Calculated properties

Formula	Symmetry	Case	Functional	Remark	Result	observed
YNi₂Ge₂	#139	-	WC	-	DOS near EF (about ±0.2 eV) 0.677 states/eV per atom	-
β-LiPb	-	-	PBE+D3	-	DOS near EF (about ±0.2 eV) 0.340 states/eV per atom; ⟨vF⟩ 14.17 10⁵ m/s; GH 15.18 GPa; Hill-averaged Young's modulus 40.04 GPa; elastic modulus C11 53.69 GPa; elastic modulus C12 28.45 GPa	-
WVS3Te	P3m1	-	r2SCAN	-	DOS near EF (about ±0.2 eV) 0.266 states/eV per atom; spin polarization near the Fermi level -59.96 %; highest spin moment of any atom 0.847 μB	-
Ta₂W₂MoN₅	#156	under biaxial strain of +2.4% in the (0001) plane	PBEsol	doubtful: the k-mesh, or the interpolation on it, may be too coarse	DOS near EF (about ±0.2 eV) 0.413 states/eV per atom	-
Li2AgSn	Fm-3m	-	PBE	-	DOS near EF (about ±0.2 eV) 0.268 states/eV per atom; ⟨vF⟩ 11.16 10⁵ m/s	-
MnNiP	#189	under biaxial strain of +1.6% in the (0001) plane	LDA	-	DOS near EF (about ±0.2 eV) 0.761 states/eV per atom; spin polarization near the Fermi level -48.24 %; highest spin moment of any atom 2.736 μB	-
Co₂InSn	#99	under 4 GPa pressure	r2SCAN	-	DOS near EF (about ±0.2 eV) 0.546 states/eV per atom; ⟨vF⟩ 3.115 10⁵ m/s; spin polarization near the Fermi level -66.06 %; highest spin moment of any atom 1.378 μB	-
Pt₂NiCu₃	#164	under biaxial strain of -1% in the (0001) plane	PBEsol	-	DOS near EF (about ±0.2 eV) 0.819 states/eV per atom; spin polarization near the Fermi level -51.12 %; highest spin moment of any atom 0.709 μB	-
PdPtTe2	P-3m1	-	PBEsol	-	DOS near EF (about ±0.2 eV) 0.509 states/eV per atom	-
LiPt₂	#227	-	PBEsol	doubtful	DOS near EF (about ±0.2 eV) 0.399 states/eV per atom	-
NbWIr₆	#187	-	optB86b-vdW	-	DOS near EF (about ±0.2 eV) 0.453 states/eV per atom	-
TaVS5	Pmm2	-	PBE+D3(BJ)	-	DOS near EF (about ±0.2 eV) 0.268 states/eV per atom	-
SbBN₂	#35	-	r2SCAN+rVV10	-	DOS near EF (about ±0.2 eV) 0.319 states/eV per atom; ⟨vF⟩ 4.462 10⁵ m/s	-
TaSi₄Ge₅	#8	-	PBEsol	-	DOS near EF (about ±0.2 eV) 0.433 states/eV per atom	-
Mn₂Ir₄HgGe	#166	under biaxial strain of -3% in the (0001) plane	PBE	-	DOS near EF (about ±0.2 eV) 0.563 states/eV per atom; spin polarization near the Fermi level 80.95 %; highest spin moment of any atom 3.299 μB; total energy per atom referenced to zero strain 31.51 meV atom⁻¹; ⟨σ∥⟩ (tension positive) -11.33 GPa	-
B2 iron monoaluminide	-	under 7.5 GPa pressure	PBE+D2	-	DOS near EF (about ±0.2 eV) 1.016 states/eV per atom; ⟨vF⟩ 3.405 10⁵ m/s; spin polarization near the Fermi level -70.64 %; highest spin moment of any atom 0.672 μB	FeAl (Pm-3m) at ambient pressure: ordered moment = 0 μB (for Fe)
fcc gold	-	-	WC	-	DOS near EF (about ±0.2 eV) 0.295 states/eV per atom; ⟨vF⟩ 13.11 10⁵ m/s	-
Zr2Ti3N5	R-3m	at 3 GPa	revPBE	-	DOS near EF (about ±0.2 eV) 0.389 states/eV per atom	-
CoRhAl	#47	-	WC	-	DOS near EF (about ±0.2 eV) 0.824 states/eV per atom; ⟨vF⟩ 4.033 10⁵ m/s; spin polarization near the Fermi level -50.81 %; highest spin moment of any atom 1.834 μB	-
hcp cadmium	-	+2.25% [11-20] uniaxial strain	LDA	-	DOS near EF (about ±0.2 eV) 0.298 states/eV per atom; ⟨vF⟩ 12.04 10⁵ m/s	-
TiMoNb₃Ru₅	#6	+3% [100] uniaxial strain	PW91	-	DOS near EF (about ±0.2 eV) 0.738 states/eV per atom	-
Hf₃Zr₂C₅	#12	-0.8% [001] uniaxial strain	WC	-	DOS near EF (about ±0.2 eV) 0.144 states/eV per atom	-
ZrTiNi₂Si₄	#6	under biaxial strain of +3% in the (010) plane	PBEsol	-	DOS near EF (about ±0.2 eV) 0.350 states/eV per atom	-
Sn3Ge2Pb	P3m1	-	PBEsol	-	DOS near EF (about ±0.2 eV) 0.195 states/eV per atom	-